First-principles data

With hybrid DFT (HSE06), we obtain for hexagonal SiO2 (space group P6322) (+1.6% strain applied along the [0001] axis) a calculated smallest direct gap of 7.336 eV, a strain energy per atom of 2.886 meV per atom and a uniaxial tensile stress (negative in compression) of 3.666 GPa. Experiment gives unstrained SiO2 (P42/mnm) an optical gap of 8.75 eV (single crystal, 290 K, optical absorption threshold).